{"compound": "NaPbI3", "space_group": "Pm-3m", "method": "MS2", "volume per atom [Å3/atom]": 48.7}
{"compound": "WMo2", "space_group": "P-3m1", "system": "-1.2% uniaxial strain along [0001]", "method": "DFT (PBEsol)", "D(E) averaged from about 0.2 eV below to about 0.2 eV above EF [states/eV per atom]": 0.557, "average electron speed at the Fermi level [10⁵ m/s]": 7.589, "strain energy per atom [meV per atom]": 2.163, "uniaxial stress (tension positive) [GPa]": -3.840}
{"compound": "fcc Rh", "method": "r2SCAN meta-GGA", "D(E) averaged from about 0.2 eV below to about 0.2 eV above EF [states/eV per atom]": 1.281, "average electron speed at the Fermi level [10⁵ m/s]": 6.207}
{"compound": "δ-TiH2", "space_group": "Fm-3m", "method": "r2SCAN meta-GGA", "D(E) averaged from about 0.2 eV below to about 0.2 eV above EF [states/eV per atom]": 0.557, "average electron speed at the Fermi level [10⁵ m/s]": 1.970}
{"compound": "B2 MnZn", "space_group": "Pm-3m", "observed": "Mn0.50Zn0.50 (alloy, β1, CsCl type, Pm-3m): ordered moment = 3.4 μB (for Mn, canted, total Mn moment, neutron diffraction)", "method": "AM05+SOC", "D(E) averaged from about 0.4 eV below to about 0.4 eV above EF [states/eV per atom]": 0.636, "largest local magnetic moment (spin contribution) [μB]": 3.329}
{"compound": "Sb2SeTe2", "space_group": "Cm", "method": "SevenNet-0 (machine-learned potential)", "remark": "doubtful: it includes the strain energy of another functional's geometry", "formation energy [eV per atom]": -0.12}
{"compound": "YSc2In2N5", "space_group": "Cmcm", "method": "DFT (PBEsol)", "volume per atom [Å3/atom]": 12.4}
{"compound": "NiO", "system": "two-dimensional crystal", "method": "DFT (PBEsol)", "vacuum work function [eV]": 4.97}
{"compound": "TiCl2", "space_group": "P-3m1", "method": "r2SCAN+rVV10", "magnetic moment [μB per atom]": 0.66}
{"compound": "Al2PSb", "space_group": "P3m1", "method": "DFT (PBEsol)", "formation energy [eV per atom]": -0.26}
{"compound": "ordered Si0.25Ge0.75", "space_group": "P-4m2", "system": "-1% biaxial strain in the (001) plane", "method": "Tersoff (force field)", "strain energy per atom [meV per atom]": 2.153, "average in-plane stress (tensile positive) [GPa]": -1.586}
{"compound": "Mg10GeBi", "space_group": "C2", "method": "DFT (PBE)", "remark": "doubtful: the k-mesh, or the interpolation on it, may be too coarse", "D(E) averaged from about 0.4 eV below to about 0.4 eV above EF [states/eV per atom]": 0.442}
{"compound": "Cd2ZnS2Se", "space_group": "Imm2", "method": "DFT (PBEsol)", "volume per atom [Å3/atom]": 23.8}
{"compound": "CuInO2", "space_group": "R3m", "system": "+0.75% uniaxial strain along [11-20]", "method": "DFT (PBEsol)", "D(E) averaged from about 0.2 eV below to about 0.2 eV above EF [states/eV per atom]": 0.359, "average electron speed at the Fermi level [10⁵ m/s]": 1.683}
{"compound": "CdCl2", "space_group": "R-3m", "system": "-1% biaxial strain in the (0001) plane", "method": "PBE+D3(BJ)", "static k value": 6.9}
{"compound": "beta-SnS", "space_group": "Cmcm", "system": "-1.5% biaxial strain in the (100) plane", "observed": "unstrained SnS (Pnma): volume = 24.19 Å³/atom (diffraction)", "method": "DFT (PBE)", "volume per atom [Å3/atom]": 24.3}